Calculated properties

Q: What does GFN1-xTB (tight binding) give for monoclinic ordered In₀.₃₇₅Ga₀.₆₂₅N [Pm, No. 6] (+1% biaxial strain in the (001) plane)?
A: The E(ε) − E(0) is 1.546 meV per atom and the half-trace of the in-plane stress tensor (compression negative) is 1.676 GPa.

Task: estimate the DFT-LDA result for orthorhombic MoW₂Ta [Pmmm, No. 47].
Answer: average volume per atom 16 Å³ per atom

Task: estimate the LAK result for orthorhombic Ta₂O₅ [Pmmn, No. 59].
Answer: computed minimum vertical band gap 3.633 eV
As measured, Ta2O5 (Amm2) has a band gap of 4.0 eV (powder, diffuse reflectance).

Task: estimate the DFT (PBEsol) result for Mn2FePd [P4/mmm].
Answer: calculated density 9.031 g/cc, mean nearest-neighbour distance 2.492 angstrom, a-axis length 2.892 angstrom, c lattice constant 5.983 angstrom and average of the 8 shortest interatomic distances from the Pd site 2.626 angstrom

Task: estimate the DFT (r2SCAN) result for orthorhombic IrRhO₄ [Cmmm, No. 65] (+3.38% shear strain between [100] and [001]).
Answer: density of states within about 0.2 eV of the Fermi energy 0.516 states/eV per atom, E(ε) − E(0) 4.676 meV per atom and shear stress τ 4.180 GPa

Q: What does LDA+U give for sulvanite-type TaCu₃Se₄ (+2.4% uniaxial strain along [111])?
A: The average volume per atom is 21 Å³ per atom.

Q: What does DFT (r2SCAN) give for Te [P3121]?
A: The a-axis length is 4.577 angstrom, the c lattice constant is 5.902 angstrom, the calculated density is 5.936 g/cc and the mean nearest-neighbour distance is 2.826 angstrom.
Experiment gives Te (P3121) a = 4.457, c = 5.927 Å (hexagonal) and a density of 6.247 g/cm³ (293 K, X-ray).

Q: What does DFT (PBE) give for monoclinic Ti₃Se₂O₄ [C2, No. 5] (-3% biaxial strain in the (001) plane)?
A: The a-axis length is 5.738 angstrom, the cell length b is 11.06 angstrom, the c lattice constant is 6.959 angstrom, the calculated density is 2.754 g/cc, the mean nearest-neighbour distance is 1.938 angstrom and the shortest Se–X distance (X in the first shell) is 2.411 angstrom.